compound; symmetry; system; functional; remark; maximum zone-center phonon frequency (no LO-TO splitting) [cm⁻¹]; measured
IrNiCuAl₃ intermetallic; Cmcm; -; PBEsol; without LO-TO splitting; 406; -
MgZnO₂ (magnesium zinc oxide); P-4m2; (001)-plane biaxial strain: +1%; rigid-ion Morse (force field); without LO-TO splitting; 596; -
CdI₂ (cadmium iodide); -; isolated sheet, biaxial strain ε_∥ = +1.5%; PBEsol+D3; without LO-TO splitting; 158; -
CoNiAl₂ intermetallic; P4/mmm; under 3 GPa; EAM (force field); without LO-TO splitting; 374; -
alpha-BiB₃O₆; C2; -; r2SCAN; without LO-TO splitting; 1477; highest zone-centre phonon = 1484 cm⁻¹ (single crystal, 300 K, polarized infrared reflectivity)
wurtzite GaSb; -; +2% biaxial strain parallel to (10-10), zero out-of-plane strain; PBEsol; without LO-TO splitting; 213; unstrained GaSb (zinc blende, F-43m): highest zone-centre phonon = 225.6 cm⁻¹ (Raman scattering)
alpha-cristobalite SiO₂; -; uniaxially strained by +1% along [001]; SevenNet-l3i5 (machine-learned potential); without LO-TO splitting; 1178; unstrained SiO2 (P41212): highest zone-centre phonon = 1196 cm⁻¹ (powder, infrared spectroscopy)
TaCu; R-3m; -; EAM (force field); without LO-TO splitting; 237; -
TiRh; Pm-3m; on the lattice of FeRh; PET-OMat-S (machine-learned potential); without LO-TO splitting; 252; -
ScAl₃N₄ (scandium aluminum nitride); Pmm2; -; PBE; without LO-TO splitting; 726; -
CsTlF₂ (cesium thallium fluoride); P4/mmm; -; PET-MAD-S 1.6 (machine-learned potential); without LO-TO splitting; 201; -
Ga; Cmce; (100)-plane biaxial strain: +1.2%; PBEsol; without LO-TO splitting; 229; unstrained Ga (Cmce): highest zone-centre phonon = 246 cm⁻¹ (Raman scattering)
4H-Ge; P6₃/mmc; (0001)-plane biaxial strain: -2%; r2SCAN; without LO-TO splitting; 313; unstrained Ge (diamond, Fd-3m): highest zone-centre phonon = 300.7 cm⁻¹ (single crystal, 298 K, Raman scattering)
YTaO₄ (yttrium tantalum oxide); P4/nbm; -; SevenNet-l3i5 (machine-learned potential); without LO-TO splitting; 767; YTaO4 (C2/c): highest zone-centre phonon = 825 cm⁻¹ (powder, Raman at room temperature)
PtNiSn2; P-3m1; -; PET-OMat-S (machine-learned potential); without LO-TO splitting; 226; -
Sn₅GeSi₄; Imm2; -; LDA; without LO-TO splitting; 378; -
TiMoN₂ (titanium molybdenum nitride); P6₃/mmc; (0001)-plane biaxial strain: -3%; PBE; without LO-TO splitting; 623; -
SrHF; F-43m; -; PBE; "doubtful; without LO-TO splitting"; 793; -
hcp Li; -; uniaxially strained by -1% along [11-20]; MEAM (force field); without LO-TO splitting; 253; -
alpha-cristobalite GeO₂; P4₁2₁2; -; PET-OMAD-S (machine-learned potential); without LO-TO splitting; 903; GeO2 (rutile-type, P42/mnm): highest zone-centre phonon = 873 cm⁻¹ (300 K, micro-Raman spectroscopy)
Sc₃AlN₄ (scandium aluminum nitride); P-43m; uniaxially strained by +0.75% along [110]; PBEsol; without LO-TO splitting; 627; -
In₄PAs₂Sb; Pmm2; -; GFN1-xTB (tight binding); without LO-TO splitting; 326; -
CdHgS₂ (cadmium mercury sulfide); R3m; -; PET-MAD-S 1.6 (machine-learned potential); without LO-TO splitting; 289; -
CdHgPCl; Pmm2; -2.4% biaxial strain in the (010) plane; PBE; without LO-TO splitting; 361; -
MoReS4; -; sheet, -0.8% biaxial strain in its plane; PBE; without LO-TO splitting; 406; -
Pd₃Fe intermetallic; C2/m; -; MACE-MPA-0 (machine-learned potential); without LO-TO splitting; 220; -
W2SSe3; P3m1; -1.5% uniaxial strain along [1-100], other dimensions held; PBE+D3(BJ); without LO-TO splitting; 415; -
GeSi₃; P-4m2; -; PET-OMAD-S (machine-learned potential); without LO-TO splitting; 483; Si0.75Ge0.25 (diamond-type random alloy, Fd-3m): highest zone-centre phonon = 502 cm⁻¹ (film, 300 K, Raman scattering)
SiH; P-3m1; (0001)-plane biaxial strain: -1%; rev-vdW-DF2; without LO-TO splitting; 2122; -
InGaAlP₃ (indium gallium aluminum phosphide); P3m1; uniaxially strained by -1.5% along [1-100]; PBE; without LO-TO splitting; 423; -
cubic ZrC; -; -; CHGNet 0.3.0 (machine-learned potential); without LO-TO splitting; 349; zone-centre TO phonon = 13 THz (zone-centre optical mode, TO and LO not distinguished)
epsilon-Fe; -; uniaxially strained by -1.5% along [11-20]; EAM (force field); without LO-TO splitting; 221; -